Computed values

Within DFT-HSE06, Ta_V in zircon-type yttrium vanadate (1/6 substitution) is found to have a calculated largest Eg near the Fermi energy of 4.579 eV and a calculated HOMO-LUMO gap of 4.579 eV. Measurements on undoped YVO4 (I41/amd) find an optical gap of 4.0 eV (approximate absorption edge). Within B3LYP, Cl_F (site 1 of 3) in CuF5Zn (C2/c, no. 15) (1/20 substitution) (remark: not the ground state) is found to have a calculated largest Eg near the Fermi energy of 3.283 eV, a total spin magnetic moment of the cell of 8 Bohr magnetons and a largest local spin magnetic moment μ_spin of 1.279 Bohr magnetons. AuClRb2 (R-3m, no. 166) was studied in DFT-HSE06, where its calculated largest Eg near the Fermi energy equals 3.201 eV and its calculated HOMO-LUMO gap equals 3.201 eV. Within DFT-r2SCAN, Mn_Ta in wolframite-type scandium orthotantalate (1/8 substitution) is found to have a calculated largest Eg near the Fermi energy of 1.668 eV and a calculated HOMO-LUMO gap of 0.391 eV. Within DFT-HSE06, InGaAl2N4 (I-42m) is found to have a calculated largest Eg near the Fermi energy of 3.164 eV and a calculated HOMO-LUMO gap of 3.164 eV. O6ScTaZr (P42nm, no. 102) was studied in r2SCAN+rVV10, where its calculated largest Eg near the Fermi energy equals 3.818 eV and its calculated HOMO-LUMO gap equals 3.818 eV. SSeSn2 (R3m, no. 160) was studied in HSE03, where its calculated largest Eg near the Fermi energy equals 0.451 eV and its calculated HOMO-LUMO gap equals 0.451 eV. Neutral v_S in MgPbSSe (P2/m, no. 10) (periodic cell with 32 atoms) was studied in DFT-HSE06, where its calculated largest Eg near the Fermi energy equals 0.953 eV and its calculated HOMO-LUMO gap equals 0.953 eV. Within CAM-B3LYP, Cu_Pb (3-fold site) in minium (trilead tetraoxide) (1/12 substitution) is found to have a calculated largest Eg near the Fermi energy of 5.269 eV, a calculated HOMO-LUMO gap of 5.269 eV, a total spin magnetic moment of the cell of 1 Bohr magnetons and a largest local spin magnetic moment μ_spin of 0.719 Bohr magnetons. Experiment gives undoped Pb3O4 (P42/mbc) a band gap of 2.1 eV (powder, optical). Within DFT (LDA), a neutral Pb vacancy (next to 6 S) in Pb4SnS4Se (C2/m) (30-atom cell) is found to have a calculated largest Eg near the Fermi energy of 0.271 eV and a calculated HOMO-LUMO gap of 0.000 eV. Br_I in a sheet of INbO2 (Br doping level: 25%) was studied in DFT-HSE06, where its calculated largest Eg near the Fermi energy equals 1.920 eV and its calculated HOMO-LUMO gap equals 1.920 eV. MgO4Zn3 (P21/m, no. 11) was studied in PBEsol+D3(BJ), where its calculated largest Eg near the Fermi energy equals 1.526 eV and its calculated HOMO-LUMO gap equals 1.526 eV. In the lab, Mg0.25Zn0.75O (alloy, wurtzite, P63mc) shows a band gap of 3.8 eV (film, 300 K, optical absorption).